First-principles data

ordered Cd₀.₅Hg₀.₅Se (No. 122) | WC | mean atomic volume 28.9 Å³ per atom
Zr₂TiAg₃Zn₃In₃ (No. 35) | DFT-HSE06 | mean atomic volume 18.6 Å³ per atom
HgPbS₂ (No. 115), at 1.5 GPa | PBE0+SOC | mean atomic volume 29.4 Å³ per atom
Pb2Zn2S3Te (P3m1) | PBEsol+U | mean atomic volume 26.7 Å³ per atom
VRh₃ (No. 221) | DFT (LDA) | mean atomic volume 13.0 Å³ per atom; vs measured: volume 13.55 Å³/atom (diffraction)
TiRhCuSn (No. 216) | DFT-PBEsol | mean atomic volume 15.1 Å³ per atom
GaAlB₂N₄ (No. 160), -1% biaxial strain in the (0001) plane | BLYP | mean atomic volume 8.6 Å³ per atom
Cu₃SbS₄ (No. 215), +1.2% uniaxial strain along [111] | PET-OMat-S (machine-learned potential) | mean atomic volume 20.0 Å³ per atom; vs measured: unstrained Cu3SbS4 (I-42m): volume 19.55 Å³/atom (diffraction)
AgAuIn₂S₄ (No. 82) | DFT-r2SCAN | mean atomic volume 24.4 Å³ per atom
Mg2Cd3SSe4 (R3m), -1.5% biaxial strain in the (0001) plane | DFT-PBEsol | mean atomic volume 26.1 Å³ per atom
TiWNi₂Zn₂ (No. 164) | DFT-PBEsol | mean atomic volume 12.8 Å³ per atom
Z-phase NbCrN | DFT-HSE06 | mean atomic volume 10.9 Å³ per atom; vs measured: volume 11.36 Å³/atom (diffraction)
In₂AlNAs₂ (No. 119), +1% biaxial strain in the (001) plane | MS1 | mean atomic volume 22.2 Å³ per atom
Ta₂RuAl (No. 71) | DFT-PBEsol | mean atomic volume 15.7 Å³ per atom
Mg₂Pd (No. 139) | DFT-r2SCAN | mean atomic volume 17.7 Å³ per atom
WZr2TiN2 (Amm2) | DFT-PBEsol | mean atomic volume 13.8 Å³ per atom